First-principles data

When A15 Mo3Al (Pm-3n) (+2.4% biaxial strain in the (001) plane) is calculated with revTPSS, the near-Fermi-level density of states (DOS, window half-width ≈ 0.2 eV) is 0.467 states/eV per atom. When TiWAl6 (C2/m) is calculated with WC, the near-Fermi-level density of states (DOS, window half-width ≈ 0.2 eV) is 0.240 states/eV per atom. We ran LDA on Re3Co3Pt2 (Amm2) and found that its near-Fermi-level density of states (DOS, window half-width ≈ 0.2 eV) is 1.016 states/eV per atom, its spin polarization around the Fermi energy is -11.00 % and its largest local spin magnetic moment μ_spin is 1.236 μ_B. We ran AM05 on alpha-molybdenum disilicide (-1% biaxial strain in the (110) plane) and found that its near-Fermi-level density of states (DOS, window half-width ≈ 0.2 eV) is 0.084 states/eV per atom. When MoTeSe (P3m1, #156) is calculated with rev-vdW-DF2 (remark: doubtful), the near-Fermi-level density of states (DOS, window half-width ≈ 0.2 eV) is 0.322 states/eV per atom. We ran r²SCAN on a two-dimensional (2D) nanosheet of TaNbS2Se2 and found that its near-Fermi-level density of states (DOS, window half-width ≈ 0.2 eV) is 0.477 states/eV per atom. When TaNb3N4 (Pm, #6) (+0.5% uniaxial strain along [010]) is calculated with r²SCAN, the near-Fermi-level density of states (DOS, window half-width ≈ 0.2 eV) is 0.268 states/eV per atom. When GdMn2Ge2 (I4/mmm) is measured, the ordered moment is 7 μB (polycrystal, for Gd, 5 K, hot-neutron powder diffraction). We ran r²SCAN on GdMn2Ge2 (I4/mmm, #139) and found that its near-Fermi-level density of states (DOS, window half-width ≈ 0.2 eV) is 0.573 states/eV per atom, its spin polarization around the Fermi energy is -18.88 % and its largest local spin magnetic moment μ_spin is 6.844 μ_B. When AuInTe2 (P3m1) is calculated with r²SCAN, the near-Fermi-level density of states (DOS, window half-width ≈ 0.2 eV) is 0.201 states/eV per atom. We ran WC on tin carbide (SnC) (Fm-3m, #225) and found that its near-Fermi-level density of states (DOS, window half-width ≈ 0.2 eV) is 0.426 states/eV per atom and its mean Fermi speed is 6.614 10⁵ m/s. When CaAu2Cd (Fm-3m, #225) (on the lattice of CaPd2Cd) is calculated with LDA (VWN), the near-Fermi-level density of states (DOS, window half-width ≈ 0.2 eV) is 0.365 states/eV per atom and the mean Fermi speed is 9.797 10⁵ m/s. We ran PW91 on HFeSe2 (Pnnm) and found that its near-Fermi-level density of states (DOS, window half-width ≈ 0.2 eV) is 0.379 states/eV per atom, its spin polarization around the Fermi energy is -3.80 % and its largest local spin magnetic moment μ_spin is 0.827 μ_B.